DFT-r2SCAN run on SrCuFeCoF8 (#35) (remark: doubtful: the gap is so narrow that the bands may be crossed or inverted) finished: calculated band gap = 0.11 eV
DFT-r2SCAN run on HfTiAuCu (P4mm), (110) surface, 4.6 Å film finished: calculated band gap = 0.00 eV
HSE12 run on lead cadmium selenide (PbCd2Se3) (#15), (010) surface, d_slab = 12.3 Å finished: calculated band gap = 1.53 eV
DFT-HSE06 run on Li2Sr2AsP (#26) finished: calculated band gap = 1.79 eV
HISS run on ordered Hf0.5Ti0.5C, thin film exposing the (100) face, ~10 Å slab cut parallel to {110} of the cubic parent structure, with Cr occupying the outermost Ti sites finished: calculated band gap = 0.00 eV
WC run on Sc3Ru3Ge2Si (#189) finished: calculated band gap = 0.00 eV
DFT-r2SCAN run on Pt3Ag2 intermetallic (#166), (10-11) surface, d_slab = 4.8 Å finished: calculated band gap = 0.00 eV
HSE06@PBE run on Al2GaPAs2 (#44) finished: calculated band gap = 2.12 eV
DFT-HSE06 run on mercury zinc sulfide (HgZn2S3) (#44), (100) surface, d_slab = 5.8 Å finished: calculated band gap = 2.80 eV
DFT-PBEsol run on Ta10Nb intermetallic, thin film exposing the (001) face, ~7 Å slab cut parallel to {510} of the cubic parent structure, with Ti occupying the outermost Ta sites finished: calculated band gap = 0.00 eV
DFT-HSE06 run on Sr2Pb4O4BrCl3 (P1) finished: calculated band gap = 3.37 eV
HISS run on Ti2Nb (I4/mmm), (001) surface, 4.4 Å film finished: calculated band gap = 0.00 eV; vs experiment: bulk Ti2Nb (phase not stated): band gap = 0 eV (a metal, no gap)
DFT-PBEsol run on Au3CuIn2Sn6 intermetallic (#164), (10-10) surface, d_slab = 7.6 Å finished: calculated band gap = 0.00 eV
HSE12s run on LaPdGeP (#129), (100) surface, d_slab = 8.3 Å finished: calculated band gap = 0.00 eV
DFT-HSE06 run on Hg3Mg6SeS5Te3 (#157) finished: calculated band gap = 1.00 eV
DFT-HSE06 run on zirconium chromium boride (ZrCrB) (#129), (001) surface, d_slab = 6.7 Å finished: calculated band gap = 0.00 eV
DFT-PBEsol run on Ir5RhAl6 intermetallic (#65) finished: calculated band gap = 0.00 eV
HISS+SOC run on potassium gold chloride (K5AuCl4) (#12), (010) surface, d_slab = 6.7 Å finished: calculated band gap = 3.63 eV
DFT-HSE06 run on Au2Zn2Al (Cmc21), (100) surface, 8.7 Å film finished: calculated band gap = 0.00 eV
DFT-HSE06 run on Mg2PtPd3 intermetallic (#65), (010) surface, d_slab = 18.2 Å finished: calculated band gap = 0.00 eV
DFT-PBEsol run on hafnium titanium bismuth antimonide (Hf2Ti2BiSb) (#107), (100) surface, d_slab = 4.0 Å finished: calculated band gap = 0.00 eV
PBEsol+DMFT run on scandium rhodium silicide (ScRh2Si) (#139), (100) surface, d_slab = 4.1 Å finished: calculated band gap = 0.00 eV
r2SCAN+rVV10 run on manganese oxide (MnO) (#189) finished: calculated band gap = 0.00 eV; vs experiment: MnO (manganosite, Fm-3m): band gap = 3.6 eV
DFT-HSE06 run on potassium arsenide (KAs2) (#12), (110) surface, d_slab = 13.7 Å finished: calculated band gap = 1.04 eV
GLLB-SC run on GaAlAsSb (#26) finished: calculated band gap = 0.56 eV
DFT-r2SCAN run on La2GeS5 (Pbam), (100) surface, 3.9 Å film finished: calculated band gap = 1.01 eV
DFT (LDA) run on alpha-PbO2-type SnO2 (Pbcn), (110) surface, 11.0 Å film finished: calculated band gap = 0.99 eV; vs experiment: SnO2 (Pbcn): band gap = 3.74 eV (film, optical transmission)
HSE12s run on barium phosphide (Ba5P4) (#64), (001) surface, d_slab = 8.3 Å finished: calculated band gap = 1.20 eV
HSE12 run on AgInSTe (#9), (010) surface, d_slab = 13.0 Å finished: calculated band gap = 2.13 eV
DFT (LDA) run on Rb2In2As2O (#12) finished: calculated band gap = 0.63 eV
HSEsol run on Sc5CO5 (#12), (100) surface, d_slab = 9.4 Å finished: calculated band gap = 0.00 eV
MS-B86bl run on LaNiCuGa intermetallic (#160), (11-20) surface, d_slab = 8.4 Å finished: calculated band gap = 0.00 eV